Simulation summary

- Hf3Ti2Si3 (P63/mcm): PET-OMAD-S (machine-learned potential) bulk modulus 132 GPa
- MgZnPI, sheet, +3% uniaxial strain in its plane, at right angles to a shortest lattice vector, other dimensions held: PW91 (remark: doubtful) electron affinity 2.22 eV
- γ-TiCu (P4/nmm), at 15 GPa: WC density of states within about 0.2 eV of the Fermi level 0.550 states/eV per atom, mean Fermi velocity 4.168 10⁵ m/s
- titanium diselenide (TiSe<sub>2</sub>), isolated sheet, on the lattice of SnSe2: hybrid DFT (HSE06) ionization potential 6.22 eV
- NbZrF<sub>6</sub> (Fm-3m), -3% biaxial strain in the (001) plane: DFT-PBE volume 17.2 Å³ per atom
- Ir<sub>4</sub>InLiO<sub>8</sub> (F-43m): DFT (r2SCAN) (remark: doubtful) density of states within about 0.4 eV of the Fermi level 0.183 states/eV per atom
- zinc telluride (ZnTe) (P6<sub>4</sub>22), +2.25% biaxial strain in the (0001) plane: DFT (LDA) computed band gap 0.15 eV [experiment: unstrained ZnTe (F-43m): band gap = 2.39 eV (2 K)]
- Ni<sub>3</sub>Mn<sub>3</sub>AsP<sub>2</sub> (P-62m): DFT-PBE (remark: not the ground state) net moment 0.86 μB per atom
- Ge3Si (C2/m), +3% uniaxial strain along [001], other dimensions held: Tersoff (force field) energy relative to the unstrained cell 9.599 meV/atom, uniaxial stress, positive in tension 4.580 GPa
- NbBiK<sub>2</sub>O<sub>6</sub> (Fm-3m): DFT-PBE volume 14.0 Å³ per atom
- Zr3S5Se, sheet: DFT-PBEsol electron affinity 5.30 eV
- Al3Ga3As4P2 (Cm): PET-OMAD-S+D3(BJ) (machine-learned potential) bulk modulus 76 GPa